Simulation summary

We ran GGA-PBE on HfZr3Si4 (space group Pmm2) (on the lattice of HfTi3Si4) and found that its mean distance to the nearest neighbour is 2.628 Å and its mean distance from the Zr site to its 12 nearest neighbours is 2.827 Å.
When In4GaAlP6 (space group P3m1) is calculated with LDA, the calculated smallest direct gap is 0.609 eV.
When CdZnSSe (space group Amm2) (on the lattice of PbZnSSe) is calculated with rev-vdW-DF2, the density of states within about 0.2 eV of the Fermi level is 0.215 states/eV per atom and the mean Fermi velocity is 3.920 10⁵ m/s.
When a two-dimensional crystal of GeBiInTe4 (+2.4% uniaxial strain along a shortest lattice vector, other dimensions held) is calculated with HSE (remark: doubtful), the ionization energy is 5.60 eV.
When Pd3AgCoIn (space group P3m1) is calculated with LDA, the magnetic moment is 0.32 μB per atom.
When beta-MoSi2 (space group P6222) is calculated with GGA-PBE, the lattice constant a is 4.614 Å, the lattice constant c is 6.609 Å, the density is 6.219 g/cm³, the mean distance to the nearest neighbour is 2.569 Å and the shortest distance from Mo to another atom is 2.580 Å. In experiments on it, a = 4.642, c = 6.529 Å (hexagonal C40, metastable phase) and the density is 6.32 g/cm³ (β, CrSi2 type).
When a two-dimensional crystal of Mo2SeTe3 is calculated with GGA-PBEsol (remark: doubtful), the ionization energy is 5.14 eV.
We ran r²SCAN on wurtzite GaP (+1.5% biaxial strain in the (0001) plane, other dimensions held) and found that its lowest optical phonon at the zone centre (negative if imaginary) is 82.82 cm⁻¹, its mean electronic relative permittivity is 9.325 and its long-wavelength refractive index (mean over directions) is 3.054. In the lab, unstrained GaP (cubic, F-43m) shows an electronic permittivity of 9.1. In the lab, unstrained GaP (zincblende, F-43m) shows a refractive index of 3.452 (about 540-590 nm where possible).
We ran GGA-PBEsol on Sc3GaN4 (space group P4/mmm) and found that its lowest optical phonon at the zone centre (negative if imaginary) is 31.85 cm⁻¹.
When AgInSe2 (space group R-3m) (+1.6% uniaxial strain along [1-100]) is calculated with GGA-PBEsol, the lattice constant c is 19.24 Å, the density is 7.254 g/cm³, the mean distance to the nearest neighbour is 2.782 Å, the shortest distance from In to its first shell of neighbours is 2.790 Å, the longest distance from In to its first shell of neighbours is 2.811 Å and the mean transverse strain is -0.560 %. Experiment gives AgInSe2 (α-NaFeO2 type, R-3m) a = 3.947, c = 19.884 Å (300 K, high-pressure phase, metastable at 1 bar). Experiment gives unstrained AgInSe2 (chalcopyrite, I-42d) a density of 5.81 g/cm³ (X-ray).
We ran PET-OMat-S (machine-learned potential) on GaAlAsSb (space group P3m1) (+0.8% biaxial strain in the (0001) plane) and found that its volume is 27.0 Å³ per atom.
When NdNi3Ga2 (space group P-62m) is calculated with GGA-PBE (remark: 4f levels left out), the calculated gap between filled and empty bands at the mesh's k-points, which can be wider than the band gap (0 if under 0.1 eV) is 0.00 eV.
When LiMnPO4 (space group Pnma) is calculated with HSEsol (remark: not the ground state), the largest spin moment on one atom is 4.604 μB. Experiment gives it an ordered moment of 4.29 μB (olivine, for Mn).
We ran r2SCAN+D3(BJ) on Li3AlGa2S3Se3 (space group Cm) and found that its volume is 17.3 Å³ per atom.
We ran GGA-PBEsol on CdFe2O4 (space group I41/amd) (+2% biaxial strain in the (001) plane) and found that its volume is 11.7 Å³ per atom.
We ran PW91 on Ga8P5N2Sb (space group R3m) and found that its formation energy is -0.22 eV per atom.
We ran GGA-PBEsol on CdZnS2 (space group P3m1) and found that its lowest optical phonon at the zone centre (negative if imaginary) is 52.03 cm⁻¹.
When Ba2ScNbO6 (space group Pmm2) (-1.2% biaxial strain in the (010) plane) is calculated with rev-vdW-DF2, the hole mass (harmonic mean over directions) is 1.645 m_e.
We ran optB88-vdW on C (space group Fd-3m) (remark: without LO-TO splitting) and found that its highest zone-center phonon is 1287 cm⁻¹. In experiments on it, the highest zone-centre phonon is 1332 cm⁻¹ (diamond, single crystal, T2g, Raman).
We ran GGA-PBEsol on PbZnS2 (space group R-3m) and found that its lowest optical phonon at the zone centre (negative if imaginary) is -141.8 cm⁻¹.
When Y6AlC2Pb (space group P4/mmm) (-2% biaxial strain in the (001) plane) is calculated with LDA, the strain normal to the (001) plane is 0.719 %.
We ran MS2 on NbW2MoS8 (space group P-6m2) and found that its calculated band gap is 0.00 eV.
When ZnSnN2 (space group R3m) (+2% biaxial strain in the (0001) plane) is calculated with LDA, the energy relative to the unstrained cell is 10.49 meV/atom and the mean in-plane stress, positive in tension is 6.321 GPa.
When TaMoS4 (space group P-6m2) is calculated with LDA, the density of states within about 0.2 eV of the Fermi level is 0.395 states/eV per atom.